Simulation summary

MACE-MPA-0 (machine-learned potential) run on tetragonal TaWMo(110) surface (I4mm), 4.5 Å film finished: surface energy = 2.81 J m⁻²
PBEsol run on orthorhombic In3PSb2 (Pmm2) finished: mean atomic volume = 31.3 Å^3/atom
r2SCAN run on wurtzite ZnO(10-10) surface (P63mc), 8.5 Å film finished: surface energy = 1.10 J m⁻²
PBEsol run on wurtzite GaP(11-20) surface (P63mc), 15.3 Å film finished: calculated energy gap = 1.31 eV [experimental value: GaP (wurtzite, P63mc): band gap 2.13 eV (nanostructure, 4 K)]